## Sn2BiTaO6 (No. 225)
GGA-PBE results
remark: doubtful: the gap is so narrow that the bands may be inverted
m_h* (harmonic average over directions): 0.321 mₑ

## Gd2PtAl6Si4 (No. 166)
PBE+U results
volume: 20 Å3/atom
observed: volume 19.64 Å³/atom (293 K, diffraction)

## Cd2InGaO5 (No. 194)
SevenNet-l3i5 (machine-learned potential) results
remark: without LO-TO splitting
top zone-centre optical mode: 545 1/cm

## SnNF (No. 216)
PBE+U results
volume: 12 Å3/atom